First-principles data

Compound; Space group; Case; Functional; Result; experimental value
2H-AlP; -; -1% biaxial strain in the (0001) plane; DFT-PBEsol; "strain-induced change in total energy 2.460 meV atom⁻¹; average in-plane normal stress (+ tensile, − compressive) -1.939 GPa"; -
Hf2ZrTiN4; P2/m; -; DFT-PBEsol; volume 11.0 Å³ per atom; -
monoclinic intermetallic Co3Ni; P2/m; +0.5% uniaxial strain along [001]; DFT-PBEsol; volume 10.4 Å³ per atom; -
6H-ZnS; -; -4.5% uniaxial strain along [0001]; Stillinger-Weber (force field); volume 19.6 Å³ per atom; unstrained ZnS (10-layer polytype, P63mc): volume 19.76 Å³/atom (diffraction)
monoclinic ordered Ga0.5Al0.5P0.5Sb0.5; Cm; -; DFT-PBE; conduction-band effective mass 0.12 m₀; -
orthorhombic ordered Ge0.75Si0.25O2; Cmmm; -; rigid-ion Morse (force field); volume 9.1 Å³ per atom; -
HfTlAlBi2; P-4m2; -1.6% biaxial strain in the (100) plane; DFT-PBEsol; "unit cell dimension c 8.822 angstrom; ρ 9.079 g/cm3; average nearest-neighbor distance 2.968 angstrom; shortest Bi nearest-neighbour distance 2.929 angstrom; d_max from Bi to its first coordination shell 3.120 angstrom; perpendicular strain ε⊥ along the (100) normal 1.312 %"; -
tetragonal barium titanium molybdenum oxide (Ba2TiMoO6); I4/mmm; on the lattice of Sr2TiMoO6; DFT-PBEsol; N(E) within ~0.2 eV of EF 0.299 states/eV per atom; -
monoclinic ordered Mg0.5Zn0.5GeO3; Cm; -; MACE-MPA-0 (machine-learned potential); bulk modulus K 112 GPa; -
zirconium sulfide (ZrS2); -; two-dimensional structure, +4.8% uniaxial strain in its plane, at right angles to a shortest lattice vector, other dimensions held; GFN1-xTB (tight binding); lowest optical phonon frequency at Γ (imaginary shown as negative) 124.5 cm-1; -
tetragonal Mg3F2Br4; I4/mmm; -; DFT-PBE; volume 26.2 Å³ per atom; -
orthorhombic zirconium platinum silicide (ZrPtSi); Pnma; +1.5% shear strain between [100] and [001]; DFT-PBE; "strain-induced change in total energy 1.180 meV atom⁻¹; τ 1.553 GPa"; -